BGeLiO4 (No. 82), at 6 GPa; PBEsol; (V − V0)/V0 -5.545 %
Au2NaSb (No. 225); PBEsol; frequency of the lowest Γ-point optical mode (negative values denote imaginary frequencies) 44.56 1/cm
AlB2-type B2Sc; r2SCAN (remark: without LO-TO splitting); maximum zone-center phonon frequency (no LO-TO splitting) 759 1/cm
bcc Ta; PBEsol; elastic stiffness coefficient c44 77.15 GPa; ν_VRH 0.349; vL (polycrystal) 4.225 km/s; polycrystalline transverse sound velocity 2.036 km/s; ΘD (elastic) 261.4 K [experimental value: C44 = 82 GPa (bcc), Poisson's ratio = 0.35 (body-centered cubic), longitudinal speed of sound = 4159 m/s (293 K), transverse speed of sound = 2.09 km/s, Debye temperature = 240 K (calorimetric, limit at 0 K)]
antifluorite Na2Se (Fm-3m), at 1 GPa; LDA (remark: doubtful); mh* (harmonic average over directions) 0.694 mₑ
cubic BaF2, +3% uniaxial strain along [110], other dimensions held; PBE (remark: doubtful); mh* (harmonic average over directions) 4.427 mₑ
HfMo2N4Zr (No. 123); PBEsol; frequency of the lowest Γ-point optical mode (negative values denote imaginary frequencies) -111.6 1/cm
AgInS2 (R-3m); LDA; D(E) averaged from about 0.2 eV below to about 0.2 eV above EF 0.226 states/eV per atom; mean Fermi velocity ⟨vF⟩ 3.801 10⁵ m/s
Ca3MgS4 (No. 221); PET-MAD-S 1.6 (machine-learned potential); mixing enthalpy with respect to Fm-3m CaS and Fm-3m MgS 52.55 meV/atom
α-rhombohedral B, -1% biaxial strain in the (0001) plane; PET-OMat-S (machine-learned potential); atomic volume 7.1 A^3/atom [experimental value: unstrained B (R-3m): volume = 7.32 Å³/atom (diffraction)]
AlCuIr (No. 156); PBE; D(E) averaged from about 0.2 eV below to about 0.2 eV above EF 0.437 states/eV per atom; mean Fermi velocity ⟨vF⟩ 5.514 10⁵ m/s
CSi (No. 156), -2% uniaxial strain along [1-100]; PBEsol; total energy per atom referenced to zero strain 6.127 meV/atom; σ (uniaxial, tension positive) -9.087 GPa